Simulation summary

Formula, Space group, Functional, Formation energy [eV per atom], expt.
ordered Ga0.25Al0.75P, #215, r2SCAN meta-GGA, -0.7, -
GaCu6O8, #225, r2SCAN meta-GGA, -0.9, -
CrTlF4, #15, r²SCAN+U, -2.7, -
ZrCr2O8, #164, r²SCAN+rVV10, -2.3, -
CrNbN, P4/nmm, r2SCAN meta-GGA, -0.8, -
Ca3C3S, #8, r2SCAN meta-GGA, -0.8, -
CaVF6, P-1, r²SCAN+U, -3.5, -
Ta2BaO6, #51, r2SCAN meta-GGA, -3.3, -
Be2SeS, P-4m2, r2SCAN meta-GGA, -1.1, -
pyrochlore Sn2Tm2O7, -, r2SCAN meta-GGA, -2.9, -
MoTiTe3F, #156, r²SCAN+rVV10, -1.0, -
UOBr3, #136, r²SCAN+rVV10, -2.0, UOBr3 (phase not stated): formation enthalpy -235.9 kcal/mol (298 K)
Pd3Sr2P3, #71, r2SCAN meta-GGA, -1.0, -
PdEu2BaO5, #127, r2SCAN meta-GGA, -2.6, -
Sm2SCl4, #15, r2SCAN meta-GGA, -2.6, -
Ni16Mg6As7, #225, r2SCAN meta-GGA, -0.3, -
α-MnNaO2, #12, r²SCAN+U, -2.0, -
Cr2GaNaO8, #12, r2SCAN meta-GGA, -1.9, -
La2Ga4O9, Pbam, r2SCAN meta-GGA, -2.6, -
Mn3SiO4F2, #62, r²SCAN+U, -2.7, -
Li2P2S6, #12, r2SCAN meta-GGA, -0.7, -
In2Se3, #44, r²SCAN+rVV10, -0.7, In2Se3 (R3m): formation enthalpy -275.8 kJ/mol (recommended value from an assessment of experiments)
GaMg2AgSe4, #121, r²SCAN+rVV10, -1.0, -
Sb4Te3Se3, Cm, r²SCAN+rVV10, -0.2, -